Task: estimate the rVV10 result for Nb2O2I3Br (P1).
Answer: bulk modulus K 34 GPa

Task: estimate the DFT (PBEsol) result for PdGeTe (Pmn21) (remark: without LO-TO splitting).
Answer: top zone-centre optical mode 224 cm-1

Task: estimate the SevenNet-0 (machine-learned potential) result for ordered Hf₀.₇₅Ti₀.₂₅O₂ (C2/m) (ε_biax = -0.8% in the (001) plane).
Answer: E_strain 1.344 meV/atom and mean biaxial stress (tension positive) -2.213 GPa

Task: estimate the DFT (PBEsol) result for Co₂Ga₃Mn (P4/mmm) (ε_biax = -1.2% in the (110) plane) (remark: without LO-TO splitting).
Answer: top zone-centre optical mode 272 cm-1

Task: estimate the DFT-LDA result for Cd₂Hg₄STe₅ (P3m1).
Answer: volume per atom 32.2 Å^3/atom

Q: What does vdW-DF3-opt2 give for YPdP (P63/mmc) (remark: doubtful)?
A: The near-Fermi-level density of states (DOS, window half-width ≈ 0.2 eV) is 0.364 states/eV per atom.

Task: estimate the BEEF-vdW result for AsMoP (Cmc2₁) (ε_biax = -2.25% in the (001) plane).
Answer: volume per atom 15.6 Å^3/atom

Task: estimate the r2SCAN meta-GGA result for Au₅Cr (Cmmm).
Answer: near-Fermi-level density of states (DOS, window half-width ≈ 0.4 eV) 0.312 states/eV per atom and max. atomic spin moment ms 3.955 μB

Task: estimate the r2SCAN meta-GGA result for VRh (Cmmm) (+3% biaxial strain in the (100) plane).
Answer: calculated band gap 0.00 eV

Task: estimate the LAK result for AsCsN₂ (Fd-3m).
Answer: volume per atom 17.1 Å^3/atom

Q: What does r2SCAN meta-GGA give for MgTe₃Zn₂ (Pmn2₁) (remark: without LO-TO splitting)?
A: The top zone-centre optical mode is 275 cm-1.

Task: estimate the PET-MAD-S 1.6 (machine-learned potential) result for ordered CsAsTe₀.₅S₀.₅Se₂ (P1).
Answer: VRH shear modulus G 5.40 GPa, aggregate Young's modulus Y (VRH) 14.27 GPa, Hill-averaged Poisson ratio 0.321, vL (polycrystal) 2.185 km s⁻¹, polycrystalline transverse sound velocity 1.123 km s⁻¹ and elastic Debye temperature θD 115.0 K

Q: What does r2SCAN meta-GGA give for MnAl (Pm-3m) (+0.8% biaxial strain in the (110) plane)?
A: The near-Fermi-level density of states (DOS, window half-width ≈ 0.2 eV) is 0.503 states/eV per atom, the Fermi velocity averaged over the Fermi surface is 5.527 10⁵ m/s, the spin polarisation near the Fermi level is -43.71 %, the max. atomic spin moment ms is 3.448 μB, the E_strain is 1.351 meV/atom and the mean biaxial stress (tension positive) is 2.119 GPa.
In the lab, unstrained MnAl (τ, P4/mmm) shows an ordered moment of 1.94 μB (for Mn).

Q: What does Stillinger-Weber (force field) give for ordered Cd₀.₇₅Zn₀.₂₅Se (I-42m) (remark: without LO-TO splitting)?
A: The top zone-centre optical mode is 301 cm-1.

Q: What does r2SCAN meta-GGA give for Fe₃Se₄ (Fd-3m) (remark: not the ground state; doubtful)?
A: The bulk modulus K is 70 GPa.

Q: What does r2SCAN+D3(BJ) give for Al2Se3 (Cm)?
A: The volume per atom is 22.8 Å^3/atom.
Experimentally, Al2Se3 (Cc) has a volume of 24.63 Å³/atom (diffraction).